Formula  Symmetry  Case  Theory  Remark  Result  measured
La2OsI2  R-3m  -  rev-vdW-DF2  -  crystal density 6.96 g/cc; formation energy ΔEcp relative to the most competing phases 206 meV atom⁻¹  -
K₃SbS₄  Fmm2  -  r2SCAN+rVV10  -  crystal density 2.70 g/cc; cohesive energy 3.31 eV/atom  -
BiScKr2F6  Fm-3m  gap: HSE06, wavelength: 193, thickness: 500  an independent-particle absorption spectrum (r2SCAN, shifted to HSE06's gap)  -  theoretical optical absorption edge minus bandgap 0.00 eV; spread in the absorption edge across light polarizations 0.00 eV; absorption coefficient at 193 nm 0.00 per μm; photovoltaic efficiency limit for an absorber thickness of 500 nm 0.0 %; n at 193 nm 2.02; Δn(193 nm) 0.000  -
H₃IO₃·H₂O  P2₁  -  r2SCAN+D4  -  principal EFG component Vzz at I -174.81 10²¹ V/m²; I quadrupolar asymmetry parameter ηQ 0.15; highest pure quadrupole resonance frequency of iodine-127 868.6 MHz  -
Na₁₁Te₄F₃  I4̄m2  -  DFT-r2SCAN  -  ΔHf -1.71 eV/atom  -
NiHfS2  P3m1  -  DFT-r2SCAN  -  ΔHf -1.32 eV/atom  -
Li₂Be(CN₂)₂  I4̄2d  -  DFT-HSE06  -  εs 5.3  -
NH4F  P63mc  -  optB86b-vdW  -  ΔHf -0.91 eV/atom  formation enthalpy -464 kJ/mol (solid, 298 K)
KIrTe₂  P3̄m1  -  r2SCAN+rVV10  -  crystal density 7.28 g/cc; formation energy ΔEcp relative to the most competing phases 22 meV atom⁻¹; cohesive energy 4.02 eV/atom  -
ScCoH₃  Cmcm  -  DFT-r2SCAN  -  crystal density 4.56 g/cc; cohesive energy 3.66 eV/atom  -
YMgSnH  P6̄m2  -  DFT-r2SCAN  -  magnetization M 0.00 μ_B/atom  -
YbPd2Sn  Fm-3m  -  DFT-r2SCAN  the magnetic order is undecided  site magnetic moment (max.) 0.40 μB; μ_0M_s 0.06 T; magnitude of the spin polarisation of the Fermi-level density of states 72 %; FM stabilisation energy against the most favourable competing order 2 meV per magnetic atom  ordered moment 1.6 μB (for Yb, rare-earth Mössbauer spectroscopy)